DFT results

SCAN predicts that Dy4GaSbS9 (Aea2) has an enthalpy of formation of -1.77 eV/atom.
optB86b-vdW gives hexagonal Ni2P an enthalpy of formation of -0.49 eV/atom. When it is measured, the formation enthalpy is -44 kcal/mol (298 K).
revPBE gives hexagonal GaS (remark: it relaxed far from the starting structure) an enthalpy of formation of -0.64 eV/atom. In the lab, it shows a formation enthalpy of -46.4 kcal/mol (298 K, combustion calorimetry).
OFR2 gives MnP-type PdGe an enthalpy of formation of -0.45 eV/atom.
vdW-DF-cx gives tetragonal CsO2 (I4/mmm) an enthalpy of formation of -0.98 eV/atom. Measurements on it find a formation enthalpy of -289.5 kJ/mol, or -1 eV/atom (single crystal, 298 K).
vdW-DF-cx predicts that LaPO4 (P21/c) has an enthalpy of formation of -3.14 eV/atom. Experiment gives it a formation enthalpy of -1912.5 kJ/mol (monoclinic, 298 K).
r2SCAN0 gives Re2Al (I4/mmm) an enthalpy of formation of -0.42 eV/atom.
revTPSS gives zinc-blende GaAs (F-43m) an enthalpy of formation of -0.31 eV/atom. In the lab, it shows a formation enthalpy of -74 kJ/mol (zincblende).
DFT-HSE06 gives Zr5Pb3 (P63/mcm) an enthalpy of formation of -0.39 eV/atom. Experiment gives Zr5Pb3 (P63/mcm) a formation enthalpy of -404.8 kJ/mol (high-temperature direct synthesis calorimetry).
r2SCANh predicts that Fe2B2O5 (P-1) has an enthalpy of formation of -2.13 eV/atom.
HSE06+D3 gives B33 ZrNi (Cmcm) an enthalpy of formation of -0.47 eV/atom. In experiments on ZrNi (Cmcm), the formation enthalpy is -101 kJ/mol (give or take 0.016, by direct synthesis calorimetry).
PET-OMat (a learned potential that was trained on PBE), at its own relaxed structure and not DFT's gives HfRh (Pm-3m) an enthalpy of formation of -0.83 eV/atom. Experimentally, it has a formation enthalpy of -192 kJ/mol (give or take 0.023).
DFT-r2SCAN gives AlB2-type VB2 (P6/mmm) an enthalpy of formation of -0.77 eV/atom. Experiment gives VB2 (P6/mmm) a formation enthalpy of -203.9 kJ/mol (hexagonal).
r2SCAN-L predicts that MoPt (Pmma) has an enthalpy of formation of -0.30 eV/atom.
DFT-r2SCAN predicts that chalcopyrite CuGaSe2 has an enthalpy of formation of -0.57 eV/atom. Experiment gives it a formation enthalpy of -316.6 kJ/mol.
rVV10 predicts that Na6Si3OS8 (P21/c) has an enthalpy of formation of -1.25 eV/atom.
PBE0 predicts that VMoO5 (P4/n) has an enthalpy of formation of -2.24 eV/atom.
DFT-PBEsol predicts that zinc-blende CdS (F-43m) has an enthalpy of formation of -0.64 eV/atom. In the lab, it shows a formation enthalpy of -148 kJ/mol (give or take 0.022, at 298 K, by oxide melt solution calorimetry).
DFT-r2SCAN predicts that antifluorite Na2S has an enthalpy of formation of -1.29 eV/atom. In experiments on it, the formation enthalpy is -365 kJ/mol, or -1.26 eV/atom (298 K, thermochemical tables).
RPBE gives C14 ScFe2 (P63/mmc) an enthalpy of formation of -0.23 eV/atom.
RPBE gives hexagonal Pd2Ge (P-62m) an enthalpy of formation of -0.51 eV/atom.
RPBE gives ZrGeTe4 (Cmc21) (remark: it relaxed far from the starting structure) an enthalpy of formation of -0.53 eV/atom.
LAK predicts that O'3-NaNiO2 has an enthalpy of formation of -1.55 eV/atom.
revPBE gives wurtzite MgTe (P63mc) an enthalpy of formation of -0.91 eV/atom. As measured, it has a formation enthalpy of -208 kJ/mol, or -1.08 eV/atom (wurtzite (B4), 298 K).
RPBE gives C15 GdRh2 an enthalpy of formation of -0.70 eV/atom. Experimentally, it has a formation enthalpy of -196 kJ/mol (give or take 0.017, by direct synthesis calorimetry).
r2SCAN, corrected for spin-orbit coupling predicts that HfPtSn (F-43m) has an enthalpy of formation of -1.09 eV/atom.
LAK gives skutterudite CoAs3 (Im-3) an enthalpy of formation of -0.12 eV/atom.
optB88-vdW predicts that NaGe3P3 (Pmc21) has an enthalpy of formation of -0.20 eV/atom.
vdW-DF-cx gives zinc-blende BeS (F-43m) an enthalpy of formation of -1.16 eV/atom. In the lab, it shows a formation enthalpy of -233 kJ/mol (298 K, thermochemical tables).
DFT-PBE gives A15 V3Si (Pm-3n) an enthalpy of formation of -0.47 eV/atom. Measurements on it find a formation enthalpy of -163.3 kJ/mol (powder, 298.15 K, fluorine bomb combustion calorimetry).
DFT-r2SCAN predicts that NaInTe2 (I4/mcm) has an enthalpy of formation of -0.74 eV/atom.
PBE0 gives LaB6 (Pm-3m) an enthalpy of formation of -0.60 eV/atom. In the lab, it shows a formation enthalpy of -400.4 kJ/mol (298 K, solution calorimetry in Pt).